DFT results

Crystal	Space group	Case	Method	Remark	Result	measured
Mn6CN2	P-31m	-	r²SCAN	doubtful	lowest q = 0 optical phonon frequency ν_opt (minus sign if imaginary) 190.9 cm^-1	-
ErTiSi	P4/nmm	+1.6% equibiaxial strain in (110)	HSEsol	-	average DOS within approximately ±0.2 eV of the Fermi level 0.444 states/eV per atom; spin polarisation in the vicinity of the Fermi level 47.79 %; maximum site-projected spin moment 3.117 Bohr magnetons	ErTiSi (P4/nmm): ordered moment = 8.4 μB (for Er, give or take 0.5, at 2 K, by neutron diffraction, on a powder)
MnPd3Ag4	Immm	without spin polarization	r²SCAN	-	a-axis lattice constant 3.767 Å; unit-cell parameter b 4.066 Å; c 16.29 Å; density ρ 10.72 g/cm^3; ⟨d_NN⟩ 2.704 Å	-
Mg2NiCd	Fm-3m	in the unit cell of Mg2NiCu	MACE-MPA-0 (machine-learned potential)	-	G_H 41.11 GPa; Young's modulus (Voigt–Reuss–Hill average) 111.2 GPa; elastic stiffness c11 146.9 GPa; elastic stiffness c12 114.8 GPa; elastic stiffness c44 75.58 GPa; Poisson's ratio (Voigt–Reuss–Hill average) 0.352	-
Pt3Ni4Sn	C2/m	-	PET-OMat-S (machine-learned potential)	-	E_f -0.2 eV per atom	-
AsPO4	I41/a	at 6 GPa	HISS	-	calculated band-gap energy 5.4 eV	-
β-cristobalite SiO2	I-42d	+6.75% shear strain between [100] and [001]	HSE06	-	calculated E_g (direct) 7.491 eV; strain energy 6.927 meV atom⁻¹; stress in shear 2.503 GPa	unstrained SiO2 (P42/mnm): optical gap = 8.75 eV (single crystal, 290 K, optical absorption threshold)
Si7C	Pm	+2% biaxial strain in the (100) plane	r²SCAN	-	distance from silicon to the furthest atom in its first coordination sphere 2.484 Å; lattice strain Δd/d_0 of the (100) planes -0.509 %	-
Na2AgTl3S6	C2/m	-	HSE06	-	cell volume per atom 22 A^3/atom	-
WMo4Si3	I4/mcm	-	BEEF-vdW	-	average DOS within approximately ±0.4 eV of the Fermi level 0.676 states/eV per atom	-
Zr2Nb2CN3	Imm2	-	SevenNet-l3i5 (machine-learned potential)	-	bulk modulus K 210 GPa	-
C6H18Cr2N12	R-3	-0.8% uniaxial strain along [1-100]	HSE06	-	m_e* 3.09 m0	-
cobalt carbodiimide	P63/mmc	-	mBEEF	-	cell volume per atom 9 A^3/atom	-
C3H9Br2ISe	C2/c	-	HSE06	-	E_f -0.2 eV per atom	-
Rb4BeAsP	R3m	-	PET-OMAD-S (machine-learned potential)	without LO-TO splitting	highest Γ-point phonon frequency 815 cm^-1	-
Mn2B3	Cmcm	ferromagnetic order	HSE12s	-	total magnetic moment per atom 1.2 μB per atom	-
xenotime-type lutetium arsenate	-	-	MACE-MPA-0+D3(BJ) (machine-learned potential)	-	E_f -2.6 eV per atom	-
TaCoIrAl5	P2	P2 ordering	MACE-MPA-0 (machine-learned potential)	-	E_f -0.4 eV per atom	-
Nb8Pt	Fmmm	-	MACE-MPA-0 (machine-learned potential)	without LO-TO splitting	highest Γ-point phonon frequency 211 cm^-1	-
lead(II) sulfide	Pm-3m	at 6 GPa	vdW-DF3-opt1	doubtful	average DOS within approximately ±0.2 eV of the Fermi level 0.368 states/eV per atom	-
ordered Ga0.625Al0.375As	R3m	R3m atomic arrangement with 25% mixed pairs	SevenNet-l3i5 (machine-learned potential)	-	energy relative to the R3m ordering with 38% unlike pairs 0.679 meV atom⁻¹	-
Pt2In3	P-3m1	uniaxially strained by -3% along [11-20]	r²SCAN	doubtful	strain energy 5.232 meV atom⁻¹	-
C18H10F3NO6S4	P-1	at 2 GPa	HSE06+D3(BJ)	doubtful: the cell isn't fully relaxed	calculated E_g (direct) 1.764 eV	-
Sr2Ca2Bi2Se	I4/mmm	at 1 GPa	PBEsol	-	calculated band-gap energy 0.5 eV	-
Nb3InN	Cmcm	-	SCAN+rVV10	doubtful: it includes the strain energy of another functional's geometry	E_f -0.6 eV per atom	-
Hg3MgS2Se2	Cmm2	-	LAK	-	cell volume per atom 28 A^3/atom	-
Na2LiAsSe4	I-4	-	WC	-	m_e* 1.01 m0	-
Y2Hf3TiRh6	I4mm	-	r²SCAN	-	E_f -0.9 eV per atom	-
PdPtB	P2/m	-	HSE06	-	cell volume per atom 13 A^3/atom	-
Rh7Ag	Fm-3m	-	r²SCAN	-	cell volume per atom 14 A^3/atom	-
CuZn2GaTe4	I-42m	-	r²SCAN	-	a-axis lattice constant 6.075 Å; c 12.12 Å; density ρ 5.753 g/cm^3; ⟨d_NN⟩ 2.604 Å	-
Ni3AlZn2Ga	C2/m	-1.6% equibiaxial strain in (010)	vdW-DF-cx	-	average DOS within approximately ±0.2 eV of the Fermi level 0.486 states/eV per atom	-